When Ag8Ge [I4/mmm] is calculated with DFT-PBEsol, the compression modulus is 115 GPa. In experiments on SiO2 (amorphous), the shear modulus is 32 GPa (293 K). In experiments on SiO2 (amorphous, vitreous), the Young's modulus is 73 GPa (298 K). When SiO2 [I41/amd] is calculated with DFT-r2SCAN, the Hill shear modulus is 167.8 GPa, the VRH Young's modulus is 412.4 GPa, the stiffness matrix element C11 is 522.2 GPa, the stiffness matrix element C12 is 128.3 GPa and the stiffness matrix element C13 is 154.1 GPa. When Al₅Ta₃ [Fmm2, #42] is calculated with AM05, the DOS within ~0.2 eV of E_F is 0.624 states/eV per atom. When Cd₂BeTe₃ [Cc, #9] is calculated with DFT-PBEsol, the mean atomic volume is 29.4 Å3/atom. When Rh₂V [Cmcm, #63] is calculated with DFT-r2SCAN (remark: without LO-TO splitting), the highest Γ-point phonon frequency is 255 cm^-1. When In2PSb [R3m] is calculated with HSE03, the mean atomic volume is 30.3 Å3/atom. We ran PBEsol+DMFT on Co2Si [P-62m] and found that its largest screened d-shell local moment in the paramagnetic phase is 0.416 Bohr magnetons, its largest instantaneous d-shell magnetic moment is 1.449 Bohr magnetons and its m*/m_band is 1.758. When Ag₃Zr₆TiHf₂ [Cmmm, #65] ((001) biaxial strain, ε_∥ = +3%, ε_⊥ = 0) is calculated with DFT-r2SCAN (remark: without LO-TO splitting), the highest Γ-point phonon frequency is 189 cm^-1. When Cu₂Mg₂Ca₃As₄ [P3̄m1, #164] is calculated with DFT-r2SCAN, the formation energy per atom is -1.03 eV per atom. When Al₃B₂As₅ [Imm2, #44] is calculated with DFT-r2SCAN, the electron band mass is 0.31 m₀. We ran DFT-HSE06 on VNb₃Ta₂ [R3̄m, #166] and found that its DOS within ~0.4 eV of E_F is 0.783 states/eV per atom, its Hill shear modulus is 58.08 GPa, its VRH Young's modulus is 159.0 GPa, its highest zone-center phonon frequency of the computed cell is 352.9 cm^-1, its mixing enthalpy with respect to Fd3̄m TaV₂ and Fd3̄m TaNb₂ is 19.73 meV/atom and its Hill-averaged Poisson ratio is 0.368. When BaHBrCl [Pm, #6] (under biaxial strain of +1% in the (001) plane) is calculated with DFT (LDA), the theoretical band gap is 4.68 eV. We ran SevenNet-l3i5 (machine-learned potential) on Sc₂CdO₄ [P4̄2m, #111] (with the lattice vectors of CdGa₂O₄) (remark: without LO-TO splitting) and found that its highest Γ-point phonon frequency is 676 cm^-1. When AgBiO3 (R-3) is measured, the volume is 14.81 Å³/atom (diffraction). When AgBiO3 [C2/m] is calculated with r²SCAN+D4, the mean atomic volume is 15.1 Å3/atom. When Ag₄BC [P4/mmm, #123] is calculated with mBEEF, the DOS within ~0.4 eV of E_F is 0.453 states/eV per atom. When Cd2Hg2ZnS5 [R3m] is calculated with r²SCAN+D3(BJ)-ATM+SOC, the reciprocal of the direction-averaged inverse hole effective mass is 0.404 m₀.